{"formula": "ordered In0.5Al0.5As", "sg": "P3m1, trigonal", "xc": "evGW0@r2SCAN", "theoretical smallest valence-to-conduction band gap at the same k-point [eV]": 1.535}
{"formula": "ZnTe", "sg": "R-3m", "case": "sheet, 2 layers", "xc": "HISS", "theoretical smallest valence-to-conduction band gap at the same k-point [eV]": 2.156, "hole conductivity effective mass (directional harmonic mean) [m₀]": 0.245, "expt.": "bulk ZnTe (F-43m): band gap 2.26 eV"}
{"formula": "Ca6OSn2", "sg": "P-3m1, trigonal", "case": "(10-10) face, t_film = 11.9 Å", "xc": "r2SCAN+D3(BJ)-ATM", "theoretical smallest valence-to-conduction band gap at the same k-point [eV]": 0.374}
{"formula": "As2Ga2InSb", "sg": "I-4m2, tetragonal", "case": "(100) face, t_film = 10.5 Å", "xc": "optPBE-vdW", "theoretical smallest valence-to-conduction band gap at the same k-point [eV]": 0.387}
{"formula": "rock-salt PbTe", "sg": "Fm-3m, cubic", "case": "(110) face, t_film = 9.1 Å", "xc": "r²SCAN", "theoretical smallest valence-to-conduction band gap at the same k-point [eV]": 1.255, "expt.": "bulk PbTe (rocksalt, Fm-3m): smallest direct gap 0.32 eV (300 K, direct)"}
{"formula": "Ag2CaF8Ge", "sg": "Cmmm, orthorhombic", "xc": "MS-B86bl", "theoretical smallest valence-to-conduction band gap at the same k-point [eV]": 2.146}
{"formula": "AgSSrTe2Y", "sg": "Cmcm, orthorhombic", "case": "(010) face, t_film = 21.4 Å", "xc": "HSE06", "theoretical smallest valence-to-conduction band gap at the same k-point [eV]": 1.729}
{"formula": "chalcopyrite N2SnZn", "case": "(110) face, t_film = 6.7 Å", "xc": "HSE06", "theoretical smallest valence-to-conduction band gap at the same k-point [eV]": 1.614}
{"formula": "ZrSHCl", "sg": "R3m", "case": "sheet, 1 layer", "xc": "mBEEF", "theoretical smallest valence-to-conduction band gap at the same k-point [eV]": 2.606}
{"formula": "BeTl2SiTe4", "sg": "I-42m", "case": "(100) surface, 8.3 Å film", "xc": "HSE06", "theoretical smallest valence-to-conduction band gap at the same k-point [eV]": 1.089}
{"formula": "ordered Mg0.5Cd0.5Te", "sg": "R3m, rhombohedral", "xc": "HSE06", "theoretical smallest valence-to-conduction band gap at the same k-point [eV]": 2.084}
{"formula": "Al4NP3", "sg": "R3m", "xc": "HISS", "theoretical smallest valence-to-conduction band gap at the same k-point [eV]": 1.682}
{"formula": "Ba2MgO3", "sg": "C2/c, monoclinic", "xc": "HSE06", "theoretical smallest valence-to-conduction band gap at the same k-point [eV]": 5.112}
{"formula": "ordered Ca2NCl0.5I0.5", "sg": "R-3m, rhombohedral", "case": "(11-20) face, t_film = 9.2 Å", "xc": "HSE06", "theoretical smallest valence-to-conduction band gap at the same k-point [eV]": 1.901}
{"formula": "AsCdGaS", "sg": "R3m, rhombohedral", "case": "(11-20) face, t_film = 16.2 Å", "xc": "HSE06", "theoretical smallest valence-to-conduction band gap at the same k-point [eV]": 1.868}
{"formula": "Cs3ClBr2", "sg": "P-3m1", "xc": "r2SCAN+SOC", "theoretical smallest valence-to-conduction band gap at the same k-point [eV]": 4.811}
{"formula": "ordered Cd0.25Zn0.75Te", "sg": "Cm, monoclinic", "xc": "r²SCAN", "theoretical smallest valence-to-conduction band gap at the same k-point [eV]": 1.490}
{"formula": "Ca4GeS5", "case": "(100) slab, approximately 9 Å thick, indexed in the unit cell of the ordered structure", "xc": "TM", "theoretical smallest valence-to-conduction band gap at the same k-point [eV]": 2.486}
{"formula": "MgPb3SnS5", "sg": "R3m", "case": "(11-20) surface, 8.1 Å film", "xc": "HSEsol", "remark": "doubtful: the cells may differ in a second way, such as a distortion that only some of them made, so their differences needn't come from the stated change", "theoretical smallest valence-to-conduction band gap at the same k-point [eV]": 2.061}
{"formula": "CdGeS4Tl2", "sg": "I-42m, tetragonal", "xc": "LDA", "theoretical smallest valence-to-conduction band gap at the same k-point [eV]": 0.841}
{"formula": "BeMgTe3Zn", "sg": "P3m1, trigonal", "case": "(11-20) face, t_film = 6.4 Å", "xc": "HISS+SOC", "theoretical smallest valence-to-conduction band gap at the same k-point [eV]": 2.869}
{"formula": "Rb3OI", "sg": "P63/mmc", "case": "(11-20) surface, 7.7 Å film", "xc": "HSEsol+SOC", "theoretical smallest valence-to-conduction band gap at the same k-point [eV]": 2.058}
{"formula": "SSi", "sg": "Cmc2_1, orthorhombic", "case": "ultrathin sheet, 2-layer slab", "xc": "HSE06+D3", "theoretical smallest valence-to-conduction band gap at the same k-point [eV]": 0.979}
{"formula": "FH5Rb2Si", "sg": "I4mm, tetragonal", "case": "(100) face, t_film = 8.6 Å", "xc": "HSE06", "theoretical smallest valence-to-conduction band gap at the same k-point [eV]": 3.558}
{"formula": "Ba2SeTe", "sg": "R-3m", "case": "(11-20) surface, 4.8 Å film", "xc": "HSE06", "theoretical smallest valence-to-conduction band gap at the same k-point [eV]": 3.162}
{"formula": "CdGeSe4Tl2", "sg": "I-42m, tetragonal", "case": "(001) face, t_film = 16.7 Å", "xc": "HSE06", "theoretical smallest valence-to-conduction band gap at the same k-point [eV]": 0.462, "expt.": "bulk CdGeSe4Tl2 (tetragonal, I-42m): band gap 1.71 eV"}
{"formula": "chalcopyrite CuGaTe2", "sg": "I-42d, tetragonal", "xc": "HSE06", "theoretical smallest valence-to-conduction band gap at the same k-point [eV]": 1.283, "expt.": "band gap 1.23 eV (chalcopyrite)"}
{"formula": "Ge2NaO6Sc", "sg": "C2/c, monoclinic", "case": "(001) face, t_film = 8.0 Å", "xc": "HSE06", "theoretical smallest valence-to-conduction band gap at the same k-point [eV]": 3.474}
{"formula": "HfTe5", "sg": "Cm, monoclinic", "xc": "HSE06+D3", "theoretical smallest valence-to-conduction band gap at the same k-point [eV]": 0.883, "expt.": "HfTe5 (Cmcm): band gap 0.01 eV (single crystal, 4.2 K, magneto-infrared Landau level spectroscopy)"}
{"formula": "BiGaTe2", "sg": "R-3m, rhombohedral", "xc": "HISS", "theoretical smallest valence-to-conduction band gap at the same k-point [eV]": 0.508}
{"formula": "GeKNO", "sg": "Pca2_1, orthorhombic", "case": "(100) face, t_film = 11.5 Å", "xc": "PBEsol", "theoretical smallest valence-to-conduction band gap at the same k-point [eV]": 2.310}
{"formula": "CsO3", "sg": "P2_1/c, monoclinic", "case": "(100) face, t_film = 11.6 Å", "xc": "HSE06", "theoretical smallest valence-to-conduction band gap at the same k-point [eV]": 0.625}